| compound | symmetry | case | theory | remark | result | experiment |
|---|---|---|---|---|---|---|
| LiCa4GaAs4 | Cm, No. 8 | +1.6% strain applied along the [001] axis | PBE | - | atomic volume 24.7 Å3/atom | - |
| α-GaPO4 | P3121 | -1.2% biaxial strain in the (0001) plane | SevenNet-0 (machine-learned potential) | - | strain energy 0.812 meV per atom; average in-plane stress (σ_xx + σ_yy)/2 (tensile > 0) -0.800 GPa | - |
| hafnium silicon selenide | P4/nmm, No. 129 | - | PBE+D3(BJ) | - | atomic volume 17.7 Å3/atom | volume = 18.27 Å³/atom (diffraction) |
| NbRu2Al | Fm-3m, No. 225 | - | MACE-MPA-0 (machine-learned potential) | - | lowest zone-centre optic mode frequency (negative when imaginary) 204.0 1/cm | - |
| MgZnO2 | Pmc21 | +2% uniaxial strain along [100] | rigid-ion Morse (force field) | - | atomic volume 11.9 Å3/atom | - |
| tapiolite-(Mn) (manganese tantalate) | - | - | PBE | - | conduction-band effective mass 1.40 m_0 | - |
| Cs2CuInI6 | Fm-3m, No. 225 | 4 GPa | PBE | - | atomic volume 35.5 Å3/atom | - |
| Li2PbO2 | C2/c, No. 15 | - | SevenNet-0 (machine-learned potential) | without LO-TO splitting | highest phonon wavenumber at q = 0 (without LO–TO splitting) 711 1/cm | - |